{"formula": "Rh3Ni2", "sg": "R-3m", "xc": "r2SCAN meta-GGA", "net magnetization [μB/atom]": 0.50}
{"formula": "Nb2Ti3V4", "sg": "P-3m1", "case": "+2% biaxial strain in the (0001) plane, other dimensions held", "xc": "r²SCAN+SOC", "mean density of states in a window of roughly ±0.2 eV centred on EF [states/eV per atom]": 1.176, "energy difference ΔE with respect to the unstrained lattice [meV atom⁻¹]": 12.02, "mean in-plane stress σ∥ (positive = tensile) [GPa]": 5.825}
{"formula": "cubic HfCoNi₄", "sg": "F4̄3m", "xc": "PET-OMat-S (machine-learned potential)", "polycrystalline longitudinal sound velocity [km s⁻¹]": 5.361, "shear sound speed (polycrystalline) [km s⁻¹]": 2.908, "elastic Debye temperature θD [K]": 417.3}
{"formula": "tetragonal Ba₂CdO₃", "sg": "I4/mmm", "case": "with the lattice vectors of Sr₂CdO₃", "xc": "TASK", "remark": "doubtful", "electron effective mass m* [m_0]": 0.55}
{"formula": "monoclinic ZrPtS₄", "sg": "P2/m", "xc": "HSE06+D3", "theoretical bandgap energy [eV]": 1.46}
{"formula": "wurtz-stannite MgCu₂SiS₄", "case": "biaxial ε∥ = -0.5%, (001) plane", "xc": "DFT-LDA", "theoretical bandgap energy [eV]": 1.54, "measured": "unstrained MgCu2SiS4 (Pmn21): band gap = 3.2 eV (powder, UV/Vis/NIR diffuse reflectance)"}
{"formula": "D1a WNi₄", "case": "+2.4% uniaxial deformation along [110]", "xc": "PET-OMat-S (machine-learned potential)", "energy difference ΔE with respect to the unstrained lattice [meV atom⁻¹]": 3.803, "σ (uniaxial, tension positive) [GPa]": 4.437}
{"formula": "monoclinic Ca₂Ti₂SnO₈", "sg": "C2/m", "case": "+1.5% uniaxial deformation along [001]", "xc": "HSE06 hybrid DFT", "remark": "doubtful", "electron effective mass m* [m_0]": 1.93}
{"formula": "orthorhombic PtCo₂PdNi₄", "sg": "Pmmm", "case": "-0.5% uniaxial deformation along [100]", "xc": "DFT (PBEsol)", "net magnetization [μB/atom]": 0.89}
{"formula": "tetragonal Ti₂CrN₃", "sg": "I4/mmm", "case": "biaxial ε∥ = -0.75%, (001) plane", "xc": "PBEsol+DMFT", "largest persistent d-electron local moment in the paramagnet [μ_B]": 1.701, "largest instantaneous d-shell magnetic moment [μ_B]": 2.330}
{"formula": "monoclinic NiCr₂S₄", "sg": "C2/m", "xc": "DFT (PBEsol)", "net magnetization [μB/atom]": 0.61}
{"formula": "monoclinic Na₅InF₈", "sg": "C2/m", "xc": "DFT (PBEsol)", "remark": "doubtful: it relaxed to a cell whose proportions differ from the given one's by over 8%", "atomic volume [A^3/atom]": 15.0}
{"formula": "tetragonal RbCoF₃", "sg": "P4/mmm", "xc": "HSE06 hybrid DFT", "maximum local spin moment [μ_B]": 2.783, "measured": "RbCoF3 (phase not stated): ordered moment = 3 μB (for Co, 4.2 K)"}
{"formula": "Bi4P3Se", "sg": "Pm", "xc": "DFT (PBEsol)", "mean density of states in a window of roughly ±0.2 eV centred on EF [states/eV per atom]": 0.360}
{"formula": "hexagonal TiSe", "sg": "P6₃/mmc", "xc": "r2SCAN meta-GGA", "remark": "doubtful", "mean Fermi speed [10⁵ m/s]": 2.477}
{"formula": "tetragonal Sc₄In₃N₇", "sg": "I4/mmm", "xc": "r2SCAN meta-GGA", "atomic volume [A^3/atom]": 12.0}